First-principles data

PBEsol+DMFT predicts that the (1 1 0) surface plane of Cs2NaCrF6 (cesium sodium chromium fluoride) in Fm-3m, cubic (film 6.1 angstroms in thickness) has a largest persistent d-electron local moment in the paramagnet of 2.925 μ_B and a max. instantaneous d moment of 3.007 μ_B.
r²SCAN gives a Ti2TaC2N(10-10) slab in P-3m1, trigonal (film 5.3 angstroms in thickness) an average nearest-neighbor distance of 1.984 angstrom, a geometric slab thickness excluding atomic radii of 4.236 angstrom and a minimum atomic pair distance r_min of 1.970 angstrom.
MACE-MPA-0 (machine-learned potential) gives Zr at the Ti position (site 2 of 3) in Ti3WAl2C2 (titanium tungsten aluminum carbide) in P3m1, trigonal (substituted fraction x = 1/12) a ΔE_sub of 0.7 eV.
optB88-vdW predicts that Pd substituting for Ni in Pt2Ni2GeSi in P4mm (1 in 8) (remark: doubtful: it includes the strain energy of another functional's geometry) has a ΔE_sub of 0.2 eV.
r²SCAN predicts that As substituting for S (site 7 of 7) in MgZn6S7 in R3m (1 in 21) has a unit cell dimension a of 3.824 angstrom, a c of 66.55 angstrom, an average bond length at the dopant site (4 nearest neighbors) of 2.504 angstrom and a change in average atomic volume of 0.892 %.
GGA-PBEsol gives ZrTiN2H2 in P4mm, tetragonal a volume per atom of 10 Å³/atom.
r²SCAN gives KLiNb2O6 (potassium lithium niobium oxide) in R3, rhombohedral a volume per atom of 13 Å³/atom.
GGA-PBEsol predicts that Fe at the Al position in YAP (yttrium orthoaluminate) (substituted fraction x = 1/8) (remark: doubtful: two programs disagree under PBEsol) has a net spin magnetization integrated over the cell of 5 μ_B and a maximum local spin moment of 3.868 μ_B.
r²SCAN gives an intermetallic CoCuAl(1 0 0) slab in P21/m, monoclinic (film 15.4 angstroms in thickness) (remark: doubtful: the cells may be in different spin or electronic states, so their differences needn't come from the stated change) a workfunction of 4.4 eV.
GGA-PBEsol predicts that Pb at the Mg position in MgC2 (magnesium acetylide) in P42/mnm, tetragonal (substituted fraction x = 1/16) has a ΔE_sub of 3.9 eV.
GGA-PBEsol gives a Cs2GeF2Cl4(1 0 0) slab in I4/mmm, tetragonal (film 3.5 angstroms in thickness) a specific surface energy of 0.1 J/m².
PBEsol+DMFT predicts that intermetallic HfZr2Fe2Co7 in C2, monoclinic has a largest persistent d-electron local moment in the paramagnet of 1.229 μ_B, a max. instantaneous d moment of 2.112 μ_B and a QP mass enhancement of 2.047.
SCAN+rVV10 predicts that the neutral Ne interstitial in CsKNa2Te2 (cesium potassium sodium telluride) in P4mm, tetragonal (relative to the pure elements, supercell of 24 atoms) (remark: doubtful: it includes the strain energy of another functional's geometry) has a ΔEf of 0.2 eV.
r2SCAN+rVV10 gives WSSe in Pmma, orthorhombic a calculated maximum gap around the Fermi energy of 1.041 eV and a calculated ε(lowest unoccupied) − ε(highest occupied) of 1.041 eV. In the lab, WSSe (P3m1) shows an optical gap of 1.84 eV (film, 1 layer, photoluminescence band centre).
vdW-DF-C09 gives Sc at the Sr position (site 3 of 4) in intermetallic Sr7Ca3 in C2/m, monoclinic (2.86% Sc doping) a mean density of states in a window of roughly ±0.4 eV centred on EF of 1.442 states/eV per atom.
SG4 gives In at the Cd position (site 1 of 2) in MgCdHgS3 (magnesium cadmium mercury sulfide) in P3m1, trigonal (substituted fraction x = 1/8) a calculated maximum gap around the Fermi energy of 0.431 eV and a calculated ε(lowest unoccupied) − ε(highest occupied) of 0.000 eV.
HSE gives an intermetallic RhPd2Cu5(1 0 0) slab in I4/mmm, tetragonal (film 3.8 angstroms in thickness) a calculated band gap of 0.0 eV.
GGA-PBEsol predicts that intermetallic MgIn2Ga2 in P4/mbm, tetragonal has a mean density of states in a window of roughly ±0.2 eV centred on EF of 0.499 states/eV per atom.
HSE12s predicts that HfNbInC (hafnium niobium indium carbide) in P-3m1, trigonal has a mean density of states in a window of roughly ±0.2 eV centred on EF of 0.215 states/eV per atom.
PET-MAD-S 1.6 (machine-learned potential) gives the (001) surface of BaSnF6 in Fm-3m (13.6 Å film) a specific surface energy of 0.3 J/m².
HSE predicts that an intermetallic HfRh2Al5(1 0 0) slab in I4/mmm, tetragonal (film 6.1 angstroms in thickness) (remark: doubtful: it includes the strain energy of another functional's geometry) has a specific surface energy of 2.0 J/m².
r²SCAN predicts that Br at the O position (6-fold site) in CsNaTiO3 (cesium sodium titanium oxide) in Cmcm, orthorhombic (substituted fraction x = 1/24) has a net spin magnetization integrated over the cell of 1 μ_B and a maximum local spin moment of 0.585 μ_B.
r²SCAN predicts that the (100) surface of TiTa in P4/nmm (8.2 Å film) has a calculated band gap of 0.0 eV.
HISS gives Ga7AlP6As2 in Cmm2, orthorhombic a calculated maximum gap around the Fermi energy of 2.337 eV and a calculated ε(lowest unoccupied) − ε(highest occupied) of 2.337 eV.
HSE12s gives an isolated sheet of Bi2Sb2S3Se3 (remark: doubtful) an ionization potential of 6.2 eV.
r²SCAN predicts that the (0 0 1) surface plane of LaYS3 (lanthanum yttrium sulfide) in P21/m, monoclinic (film 15.6 angstroms in thickness) has an electron affinity (EA) of 4.5 eV.
HSE gives a neutral vacant Na site (site 2 of 4) in Na4TiO4 (sodium orthotitanate) in P-1, triclinic (relative to the pure elements, supercell of 36 atoms) (remark: doubtful: it includes the strain energy of another functional's geometry) a ΔEf of 4.4 eV.
LDA gives a neutral Sn antisite on the Ge site in Sn7Ge2Si7 in P2, monoclinic (32-atom supercell) a mean density of states in a window of roughly ±0.4 eV centred on EF of 0.045 states/eV per atom.
HSE12s predicts that the (11-20) surface plane of SrAuAs (strontium gold arsenide) in P-6m2, hexagonal (film 11.0 angstroms in thickness) (remark: doubtful: this k-mesh is coarse for a metal) has a workfunction of 3.7 eV.
TASK gives a neutral Mg vacancy (site 3 of 4) in Mg7ZnO8 in Pmmm (32-atom cell) a net spin magnetization integrated over the cell of 1.996 μ_B and a maximum local spin moment of 0.296 μ_B.
PBEsol+D3 gives S at the Se position in LiHSe (lithium hydrogen selenide) in Cc, monoclinic (substituted fraction x = 1/24) a calculated maximum gap around the Fermi energy of 2.783 eV and a calculated ε(lowest unoccupied) − ε(highest occupied) of 2.783 eV.
rVV10 gives a LiCdPSe4(1 0 0) slab in I-4, tetragonal (film 15.4 angstroms in thickness) a calculated lowest direct bandgap of 1.938 eV.